First-principles data

Task: estimate the EAM (force field) result for a (001)-oriented Mo2Ti surface [No. 69] (film 19.7 angstroms in thickness).
Answer: surface energy 2.29 J/m²

Task: estimate the DFT (PBEsol) result for a sheet of HfSeTe.
Answer: work function Φ 4.82 eV

Task: estimate the DFT (PBEsol) result for TiZrHf2O8 [No. 82] (remark: doubtful: the cell and its end members may not have kept one structure).
Answer: HfZrO4–HfTiO4 mixing energy (I41/a endmembers as reference) 3.660 meV per atom

Task: estimate the DFT (PBE) result for Cs2PdBiAs [Amm2].
Answer: cell volume per atom 39.7 Å3/atom

Q: What does DFT (PBEsol) give for Sb(Te) in B1 BaTe (sublattice concentration 1/16)?
A: The net magnetic moment of the simulation cell (spin only) is 1 μB and the highest spin moment of any atom is 0.407 μB.

Q: What does MACE-MPA-0+D3(BJ) (machine-learned potential) give for Ge3Si3N8 [No. 9]?
A: The GH is 104.7 GPa, the Hill Young's modulus EH is 265.8 GPa, the Poisson's ratio (Voigt–Reuss–Hill average) is 0.270 and the empirically predicted hardness HV is 15.80 GPa.

Q: What does LAK give for the (11-20) surface of layered LiCoO2 [R-3m] (5.6 Å film) (remark: doubtful: it includes the strain energy of another functional's geometry)?
A: The surface energy is 2.54 J/m².

Task: estimate the DFT (PBEsol) result for a (001)-oriented SnGeO4 surface [No. 14] (film 7.6 angstroms in thickness).
Answer: ionisation energy 7.28 eV

Q: What does r2SCAN meta-GGA give for Sn8KRbP6O24 [No. 146] (remark: doubtful: the result may have an error that comes from the set-up or the analysis)?
A: The electron band mass is 1.32 m_0.

Task: estimate the DFT (PBEsol) result for WZrSi [No. 189] (remark: doubtful: it includes the strain energy of another functional's geometry).
Answer: formation energy per atom -0.59 eV per atom

Q: What does PBEsol+D3(BJ) give for the (110) surface of InGaSe2 [P4/mmm] (11.3 Å film)?
A: The theoretical band gap is 0.00 eV.

Q: What does DFT (PBEsol) give for F(i) (q = 0) in HInO2 [No. 31] (simulation box of 32 atoms)?
A: The theoretical maximum bandgap in the neighbourhood of the Fermi energy is 1.223 eV and the theoretical gap between the highest occupied and lowest unoccupied levels is 0.629 eV.
When HInO2 (Pmn21) is measured, the optical gap is 3.7 eV (at an unstated temperature, by diffuse reflectance, on a powder).

Task: estimate the PBE+D3(BJ) result for PtZrS2Se2 [No. 164].
Answer: density of states within about 0.4 eV of the Fermi energy 0.150 states/eV per atom

Q: What does MACE-MPA-0 (machine-learned potential) give for a (11-20)-oriented delafossite CoPtO2 surface (film 7.0 angstroms in thickness)?
A: The surface energy is 0.97 J/m².

Task: estimate the PBE+D3(BJ) result for Zn4CdS3Te2 [No. 160].
Answer: direction-averaged hole mass mh (harmonic mean) 0.226 m_0

Q: What does DFT (PBEsol) give for CoPtOSe [No. 160] (remark: doubtful)?
A: The density of states within about 0.2 eV of the Fermi energy is 0.492 states/eV per atom.

Q: What does rev-vdW-DF2 give for a (110) thin film of PbSnS2 (parent-cubic {100} orientation, thickness of about 12 Å, with replacement of the outermost lead by magnesium)?
A: The mean nearest-neighbour distance is 2.610 angstrom, the vertical height h between the lowest and highest atoms is 9.005 angstrom and the separation between a replacement atom and the closest atom in the rest of the thin film is 2.409 angstrom.

Q: What does DFT-LDA give for cubic SrF2 [Fm-3m]?
A: The theoretical band gap is 6.39 eV.

Q: What does PBE+U give for Li3CrO4 [Pmn21]?
A: The highest spin moment of any atom is 1.067 μB.

Task: estimate the DFT (PBE) result for a 2D slab of Hg2CdMgBr8.
Answer: mixing enthalpy ΔH_mix with respect to CdHgBr4 and MgHgBr4 in the same 2D structure 1.018 meV per atom

Task: estimate the rev-vdW-DF2 result for a (110)-oriented TiHfN2 surface [No. 123] (film 8.8 angstroms in thickness).
Answer: surface energy 1.77 J/m²

Q: What does DFT (PBEsol) give for AlGaInN3 [No. 156]?
A: The theoretical maximum bandgap in the neighbourhood of the Fermi energy is 0.723 eV and the theoretical gap between the highest occupied and lowest unoccupied levels is 0.723 eV.

Q: What does SevenNet-l3i5 (machine-learned potential) give for AlBAs2 [No. 160]?
A: The cell volume per atom is 18.9 Å3/atom.

Task: estimate the BLYP result for L10 FeNi [No. 123].
Answer: density of states within about 0.2 eV of the Fermi energy 0.642 states/eV per atom, ⟨vF⟩ 4.500 10⁵ m/s, spin polarisation near the Fermi level -29.99 % and highest spin moment of any atom 2.497 μB
When FeNi (alloy, Fm-3m) is measured, the ordered moment is 2.6 μB (for Fe, neutron diffuse scattering).